- Pa2HfIn4 (P4/mbm): r²SCAN volume 26.0 Å³/atom
- orthorhombic Nb2 O6 Sr1 (Pbcn): r²SCAN+rVV10 volume 13.3 Å³/atom [lab value: Nb2 O6 Sr1 (P21/c): volume = 13.18 Å³/atom (diffraction)]
- monoclinic Al1 In1 S3 (Cc): HSE06+D3 volume 22.2 Å³/atom
- TaBi2 (C2/m): r²SCAN volume 25.3 Å³/atom
- rhombohedral As2 Ge2 Mg1 S2 (R-3m): r²SCAN+rVV10 volume 22.1 Å³/atom
- alpha-BiB3O6: HSE06 volume 11.8 Å³/atom [lab value: volume = 11.13 Å³/atom (diffraction)]
- monoclinic Cl4 Nb1 O2 Ta1 (C2): r²SCAN+rVV10 volume 20.0 Å³/atom
- orthorhombic Li2 O6 Ti1 W1 (Pnn2): r²SCAN volume 10.4 Å³/atom
- rhombohedral Ag1 Au2 Sb3 Sn3 (R3m): r²SCAN volume 25.2 Å³/atom
- cubic Cd1 Nb6 Pt1 (Pm-3): r²SCAN volume 17.8 Å³/atom
- GaB2F7 (P1): r²SCAN+D4 volume 13.9 Å³/atom
- orthorhombic Na2 Pt1 S2 (Cmc21): r²SCAN+rVV10 volume 19.6 Å³/atom
- tetragonal antiperovskite Li2(OH)Cl: vdW-DF-cx volume 11.5 Å³/atom
- orthorhombic O3 Tl2 (Pbcn): r²SCAN volume 14.0 Å³/atom [lab value: O3 Tl2 (Ia-3): volume = 14.61 Å³/atom (diffraction)]
- tetragonal Ba1 Ni1 S2 (P4/nmm): PBEsol volume 20.6 Å³/atom [lab value: volume = 21.82 Å³/atom (diffraction)]
- tetragonal Ga1 N2 Th2 (P4/nmm): r²SCAN+rVV10 volume 18.0 Å³/atom
- D022 NbPd3 (I4/mmm): r²SCAN+rVV10 volume 15.1 Å³/atom [lab value: volume = 15.01 Å³/atom (diffraction)]
- tetragonal Ge1 Ir1 Na4 (I422): r²SCAN volume 23.4 Å³/atom
- monoclinic O6 Pa1 Po1 Y1 (C2/m): r²SCAN volume 13.0 Å³/atom
- rhombohedral Cl6 Ho1 Na3 (R3): r²SCAN volume 25.9 Å³/atom [lab value: Cl6 Ho1 Na3 (P21/c): volume = 25.39 Å³/atom (293 K, diffraction)]
- trigonal Cu1 I6 Li1 Zr1 (P3): r²SCAN+D4 volume 35.3 Å³/atom
- CsIn3 (P63/mmc): r²SCAN+rVV10 volume 39.5 Å³/atom [lab value: CsIn3 (I-4m2): volume = 34.77 Å³/atom (diffraction)]
- tetragonal O3 W1 (P4/nmm): r²SCAN volume 13.9 Å³/atom [lab value: volume = 13.83 Å³/atom (diffraction)]
- tetragonal B1 Cu1 Nb4 Sn2 (I4/mcm): r²SCAN volume 16.7 Å³/atom
- rock-salt HfN (Fm-3m): r²SCAN volume 11.5 Å³/atom [lab value: volume = 11.53 Å³/atom (diffraction)]
- tetragonal Hg1 S4 Si1 Tl2 (I-42m): HSE06 volume 25.4 Å³/atom
- Nb4C3S (R-3m): r²SCAN volume 12.5 Å³/atom
- rhombohedral Be1 C2 V2 (R-3m): r²SCAN volume 8.8 Å³/atom
- tetragonal Cl3 H4 N1 (P-42m): optB86b-vdW volume 16.3 Å³/atom
- tetragonal Ca2 H1 Pd2 (P4/mmm): r²SCAN volume 17.7 Å³/atom
- CuGeSiP3 (Cc): r²SCAN+rVV10 volume 18.3 Å³/atom
- Cr3Si-type Ti3Pt: r²SCAN volume 16.1 Å³/atom [lab value: volume = 15.91 Å³/atom (diffraction)]